LiHSe in No. 9, +1.6% [001] uniaxial strain, lateral dimensions fixed by LAK => calculated Eg 3.43 eV
Tl₂Zn₅S₈ in No. 119 by HISS => calculated Eg 2.14 eV
Tl₃KSr₂O₄ in No. 8 by GW (G0W0 from PBEsol) => calculated Eg 2.26 eV
Al₃Ru in No. 15 by AM05 => calculated Eg 0.00 eV
RbBa2TaO5 in Immm, -0.8% biaxial strain in the (010) plane by r2SCANh => calculated Eg 4.61 eV
MgBe2Zn2Se5 in R3m, on the lattice of MgBe2Zn2S5 by GW (G0W0 from r2SCAN) => calculated Eg 3.21 eV
Al₆PAs₅ in No. 115, at 1 gigapascals by HSE06 => calculated Eg 2.02 eV
BSi₂P in No. 122, at 2 gigapascals by vdW-DF3-opt1 => calculated Eg 0.31 eV
Mg₂NF in No. 166 by HSE06 => calculated Eg 2.04 eV
K3AgZn2Se4 in Cm by RS-DDH => calculated Eg 2.71 eV
NiRhIr₂ in No. 119 by HSE06 => calculated Eg 0.00 eV
CaNaRb₂F₆ in No. 225, at 6 gigapascals by r2SCAN (remark: doubtful: a missing or small moment may come from starting with too little spin, or none) => calculated Eg 0.00 eV
RhBa₄AsCl₂ in No. 10 by HSE06 => calculated Eg 1.22 eV
B₃N₂P in No. 119, +4.5% strain applied along the [100] axis by GW (G0W0 from PBE) => calculated Eg 2.00 eV
InGa2PSb2 in P3m1, at 4 GPa by HSE06 => calculated Eg 0.00 eV
In₂ZnTi₃ in No. 123 by HSE03 => calculated Eg 0.00 eV
chalcopyrite SnZnAs₂ in No. 122, -1.6% strain applied along the [001] axis by vdW-DF2 => calculated Eg 0.00 eV [expt.: unstrained SnZnAs2 (I-42d): band gap = 0.7 eV (polycrystal, thermal gap from Arrhenius slope of high-temperature conductivity)]
Zn₅HgS₄Te₂ in No. 146, under +4.5% shear between [11-20] and [0001] by SCAN0 => calculated Eg 2.30 eV
Ga2Al3P2Bi3 in R3m, on the lattice of Ga2Al3P2Sb3 by LDA => calculated Eg 0.00 eV
ZnCdMg₆ in No. 139 by BLYP => calculated Eg 0.00 eV
Mg₂Na₂SbAs in No. 99, periodic 1/1 multilayer by evGW0@r2SCAN => calculated Eg 1.84 eV
Ga₂NiRuCa in No. 119 by r2SCAN => calculated Eg 0.00 eV
GaAu₂AlBa in No. 119, fixed BaMgAu₂Ga cell by HSE06 => calculated Eg 0.00 eV
NbTaVC₃ in No. 5 by HSE06 => calculated Eg 0.00 eV